Bi1 Rh1 Se1 (space group P213, #198) by r²SCAN+rVV10 -> net magnetic moment 0.00 μB/atom
ZnGa2Te4 (zinc gallium telluride) (space group I-42m, #121) by r²SCAN+rVV10 -> density 5.67 g/cm³, energy above competing phases 7 meV/atom, cohesive energy 2.98 eV/atom; vs lab value: ZnGa2Te4 (defect chalcopyrite (uncertain)): density 5.67 g/cm³
As2 Mn2 Ni1 O2 Sr2 (space group I4/mmm, #139) by DFT-r2SCAN -> formation energy -1.46 eV/atom
Ca2MgWO6 (space group P21/c) by DFT-HSE06 -> volume 11.6 Å³/atom; vs lab value: volume 11.60 Å³/atom (293 K, diffraction)
Mg3 Nd1 (space group P63/mmc, #194) by DFT-PBE -> density 3.43 g/cm³, energy above competing phases 21 meV/atom, states at Fermi level 0.92 per eV per atom
K2 N2 Si1 (space group Ibam, #72) by DFT-HSE06 -> theoretical least direct gap 3.35 eV, density 2.67 g/cm³
CaSiO3 (space group I4/mcm) by DFT-PBE -> density 4.11 g/cm³, energy above competing phases 242 meV/atom, cohesive energy 5.94 eV/atom; vs lab value: CaSiO3 (wollastonite, triclinic, P-1): density 2.915 g/cm³
Ce1 Cu1 Se2 (space group P21/c, #14) by DFT-r2SCAN -> formation energy -1.48 eV/atom